Calculated properties

Compound & Symmetry & System & Method & Remark & Result & experiment \\
\hline
ε-InSe & P-6m2 & nanosheet, 1L nanosheet & HSEsol & - & calculated min. direct gap 2.478 eV & InSe (P-6m2): optical gap 1.9 eV (film, 2 layers, 300 K, photoluminescence) \\
chalcopyrite CuInTe2(110) slab & - & 8.7-Å-thick slab & HSE & - & CBM depth below vacuum 3.71 eV & - \\
NiRu2Si6 & Immm & - & r²SCAN & - & density of electronic states g(E) within roughly 0.2 eV on either side of the Fermi level 0.301 states/eV per atom & - \\
TiHfCN & R3m & (11-20) surface, 4.7 Å film & GGA-PBE & - & surface energy γ 3.20 J m⁻² & - \\
NTa & - & (11-20) slab, thickness ~10 Å, V replacing the outermost Ta atoms & GGA-PBE & - & total magnetic moment per atom 0.23 μB per atom & - \\
BiCuOTe & P4/nmm & substitutional P impurity at the Te site, 1 out of 8 & PBE+D3(BJ) & - & density of electronic states g(E) within roughly 0.4 eV on either side of the Fermi level 0.185 states/eV per atom & - \\
GaTe2Tl(101) slab & I4/mcm & 7.9-Å-thick slab & LAK & - & CBM depth below vacuum 3.69 eV & - \\
HfZrSi2 & Pmn21 & (100) surface, 3.8 Å film & PW91 & - & density of electronic states g(E) within roughly 0.2 eV on either side of the Fermi level 0.587 states/eV per atom & - \\
FeMnNiPd & Pmm2 & - & GGA-PBEsol & - & a-axis length 2.670 angstrom; unit cell dimension b 3.544 angstrom; unit cell dimension c 5.299 angstrom; mass density 9.139 g/cm³; mean nearest-neighbor separation 2.534 angstrom; separation of the closest pair of atoms 2.495 angstrom & - \\
anti-NiAs-type BRh & - & substitutional S impurity at the B site, 1 out of 16 & GGA-PBEsol & - & density of electronic states g(E) within roughly 0.4 eV on either side of the Fermi level 0.225 states/eV per atom & - \\
Zr2S2SeTe & Pm & sheet, 2 layers & PBE+D3(BJ) & - & mean nearest-neighbor separation 2.629 angstrom; thickness excluding van der Waals radii 9.479 angstrom; average interlayer spacing 6.144 angstrom & - \\
Hf4S4Se3Te & P1 & - & r²SCAN+D3(BJ) & - & directionally averaged hole effective mass (harmonic mean) 0.297 m₀; mixing energy relative to HfSSe and HfSTe in the C2/m structure 5.545 meV atom⁻¹ & - \\
Hf2N2O & Cm & - & GGA-PBEsol & - & average distance from Hf to its 4 nearest neighbors 2.119 angstrom & - \\
CdZn3S3Se & Cm & neutral S vacancy (site 3 of 3), under +1.6% of biaxial strain in the (001) plane (on the ordered crystal's own axes), 32-atom cell & GGA-PBE & - & calculated maximum bandgap in the neighbourhood of the Fermi energy 1.329 eV; calculated occupied-unoccupied gap 1.329 eV & - \\
SnO2 & P63mc & sheet, 3 layers & r²SCAN+D3(BJ) & - & cleavage energy Ecl 0.42 J m⁻² & - \\
ordered W0.5Mo0.5Si2 & - & (100) slab, thickness ≈ 9 Å, indexed as {110} in the underlying tetragonal cell, Nb substituted for the outermost Mo & r²SCAN & - & vacuum work function 4.00 eV & - \\
Br6Mg2V & P-31m & substitutional Mn impurity at the Mg site, 1 out of 6 & GGA-PBEsol & - & a-axis length 6.542 angstrom; unit cell dimension c 5.930 angstrom; average distance from the dopant site to its 6 nearest neighbors 2.635 angstrom; volume change per atom -0.156 % & - \\
BaNCSCl & P21/m & - & rev-vdW-DF2 & - & a-axis length 5.885 angstrom; unit cell dimension b 4.617 angstrom; unit cell dimension c 8.603 angstrom; mass density 3.325 g/cm³; mean nearest-neighbor separation 2.006 angstrom; conventional-cell β 99.44 deg & a = 5.886, b = 4.658, c = 8.644 Å (single crystal, single-crystal X-ray diffraction, on the paper's own axes) \\
ordered Sn0.5Si0.5O2 & C2 & - & GGA-PBE & - & me* 0.63 m₀ & - \\
BaZnPF & P4/nmm & neutral Li interstitial, 32-atom cell, from the pure elements & GGA-PBEsol & doubtful: it includes the strain energy of another functional's geometry & E_f -0.09 eV & - \\
ZrTiSi4 & P2/c & neutral O interstitial, 36-atom cell, from the pure elements & r²SCAN & doubtful: it includes the strain energy of another functional's geometry & E_f -1.43 eV & - \\
SrHBr & P4/nmm & - & HSE06@PBE & - & calculated min. direct gap 4.905 eV & - \\
Y2O3 & - & (100) film, about 11 Å thick & WC & - & CBM depth below vacuum 1.38 eV & - \\
CSTiW & P-6m2 & neutral S-site vacancy (next to 6 W), vs. pure elements, 32 atoms/cell & GGA-PBEsol & - & E_f 0.86 eV & - \\